Calculations on Ba2LaRuO6 [P-1] (+1% biaxial strain in the (100) plane) with r²SCAN (remark: not the ground state) yield a largest spin moment on one atom of 1.825 μB, an energy relative to the unstrained cell of 1.701 meV/atom and a mean in-plane stress, positive in tension of 1.740 GPa. When unstrained Ba2LaRuO6 (P-1) is measured, the ordered moment is 1.96 μB (powder, for Ru, neutron diffraction).